Calculated properties

monoclinic KBr<sub>2</sub> (C2/m, #12), (0 1 0) face, 9.8 Å film by vdW-DF-cx => ionization potential 6.0 eV
TiAu4 (C2/m), Ni substituting for Ti, 1 in 6 by BEEF-vdW (remark: doubtful: it includes the strain energy of another functional's geometry) => substitution energy 1.5 eV
tetragonal Ni<sub>3</sub>Ir (P4/mmm, #123), (1 1 0) face, 5.5 Å film by DFT-HSE06 => calculated band gap 0.0 eV
ScPtIn2 (Cmcm), (001) surface, 11.4 Å film by DFT-r2SCAN => surface energy 1.3 J/m²
chalcopyrite AlCuS<sub>2</sub> (I-42d, #122), iron incorporated on the copper sublattice, 1 in 8 by SCAN+rVV10 (remark: doubtful: it includes the strain energy of another functional's geometry) => substitution energy 0.7 eV
melilite CoSr<sub>2</sub>Ge<sub>2</sub>O<sub>7</sub>, neutral oxygen vacancy defect (next to 1 Co and 1 Ge), 48-atom cell by DFT-PBEsol => net spin moment of the cell 12 μB, largest spin moment on one atom 2.421 μB
monoclinic ordered PtS<sub>0.5</sub>Se<sub>1.5</sub> (Cm, #8), two-dimensional structure, 1 layer by r2SCAN+D3(BJ) => mean distance to the nearest neighbour 2.457 Å, height between the outermost atoms 2.814 Å, lattice constant a 3.644 Å, lattice constant b 12.62 Å
orthorhombic VTiO<sub>4</sub> (Pca2<sub>1</sub>, #29), aluminum incorporated on the vanadium sublattice, 1 in 8 by PBE0 (remark: doubtful: the cell isn't fully relaxed) => calculated widest gap near the Fermi level 3.189 eV, calculated gap between filled and empty levels 3.189 eV, net spin moment of the cell 6 μB, largest spin moment on one atom 0.807 μB
InBi<sub>3</sub>Sb<sub>2</sub>Te<sub>9</sub>, two-dimensional structure by SCAN+rVV10 (remark: doubtful) => electron affinity 4.6 eV
SrScAu2Zn2 (C2/m) by DFT-r2SCAN => elastic Debye temperature 179.1 K
TiNiZnIn (F-43m) by DFT-HSE06 => density of states within about 0.2 eV of the Fermi level 0.378 states/eV per atom, mean Fermi velocity 5.682 10⁵ m/s
Ba5Cd6 (P-6m2) by DFT-HSE06 (remark: doubtful: it includes the strain energy of another functional's geometry) => energy of formation -0.3 eV per atom
Ta3NbO6 (P-1) by DFT-HSE06 => energy of formation -2.5 eV per atom
cubic Y<sub>4</sub>AsSe<sub>3</sub> (Pm-3m, #221), chlorine incorporated on the selenium sublattice, 1 in 12 by r2SCAN+SOC => density of states within about 0.4 eV of the Fermi level 0.451 states/eV per atom
rhombohedral AlRbSbH (R3m, #160), neutral hydrogen vacancy defect, 32-atom cell, from the pure elements by DFT-PBEsol => defect formation energy 1.1 eV
monoclinic PdFe<sub>3</sub>Mn<sub>2</sub> (C2/m, #12), (0 1 0) face, 7.0 Å film by DFT-PBEsol (remark: doubtful) => mean distance to the nearest neighbour 2.428 Å, distance between the film's outermost nuclei 5.574 Å, shortest distance between two atoms 2.369 Å
Mg6SnO8 (Fm-3m), Au substituting for Mg, 1 in 24 by DFT-PBEsol => net spin moment of the cell 1 μB, largest spin moment on one atom 0.482 μB
Sc2Te3 (P-1), neutral Te vacancy (site 3 of 6), 40-atom cell, Sc-rich by DFT-PBEsol => defect formation energy 0.7 eV
CaCoTeO5 (C2/c) by DFT-HSE06 => lattice constant a 6.850 Å, lattice constant b 9.242 Å, lattice constant c 7.468 Å, density 4.805 g/cm³, mean distance to the nearest neighbour 1.969 Å, β of the conventional cell 116.3 °
monoclinic BiFe<sub>2</sub>Sb<sub>3</sub>F<sub>16</sub> (Cm, #8) by PET-OMat-S (machine-learned potential) => volume 16 Å³ per atom
cubic Al<sub>2</sub>PbSrO<sub>6</sub> (Fm-3m, #225) by DFT-r2SCAN => energy of formation -2.4 eV per atom
orthorhombic Pd<sub>5</sub>V<sub>3</sub> (Cmmm, #65), neutral palladium vacancy defect (site 3 of 3), 32-atom cell, V-rich by MACE-MPA-0 (machine-learned potential) => defect formation energy 1.8 eV
Y4BiTe3 (Cmmm) by DFT-HSE06 => volume 29 Å³ per atom
monoclinic Ti<sub>3</sub>Se<sub>4</sub> (C2/m, #12) by EV93 => density of states within about 0.2 eV of the Fermi level 0.880 states/eV per atom
tetragonal ThNAt (P4/nmm, #129), two-dimensional structure, 3 layers by r2SCAN+rVV10 => ionization potential 5.8 eV
cubic AuNi<sub>4</sub>Sc (F-43m, #216) by BEEF-vdW => density of states within about 0.4 eV of the Fermi level 1.073 states/eV per atom
orthorhombic ordered Cd<sub>0.5</sub>Hg<sub>0.5</sub>S (Pna2<sub>1</sub>, #33), (1 0 0) face, 7.2 Å film by DFT (LDA) => electron affinity 4.9 eV
orthorhombic V<sub>2</sub>Sr<sub>3</sub>O<sub>5</sub>H<sub>2</sub> (Immm, #71), nitrogen incorporated on the oxygen sublattice (site 1 of 3), 10% N by r2SCAN+D3(BJ) (remark: not the ground state) => density of states within about 0.4 eV of the Fermi level 0.157 states/eV per atom, spin polarisation near the Fermi level 99.04 %, net spin moment of the cell 7 μB, largest spin moment on one atom 1.379 μB
MoSi2-type AlCr<sub>2</sub>, vanadium incorporated on the chromium sublattice, 1 in 18 by SCAN+rVV10 (remark: doubtful: it includes the strain energy of another functional's geometry) => substitution energy -0.3 eV
CdTe (Pbca), (100) surface, 7.8 Å film by DFT (LDA) => electron affinity 4.9 eV [experimental value: CdTe (F-43m): electron affinity 4.28 eV]
monoclinic InCuSrS<sub>3</sub> (P2<sub>1</sub>/m, #11), (0 1 0) face, 7.8 Å film by r2SCAN+D3(BJ)-ATM => surface energy 0.7 J/m²
monoclinic Cu<sub>4</sub>SiGeSe<sub>6</sub> (Cm, #8) by vdW-DF-cx (remark: doubtful: it includes the strain energy of another functional's geometry) => energy of mixing from Cu2SiSe3 and Cu2GeSe3 in the Cmc21 structure 0.072 meV/atom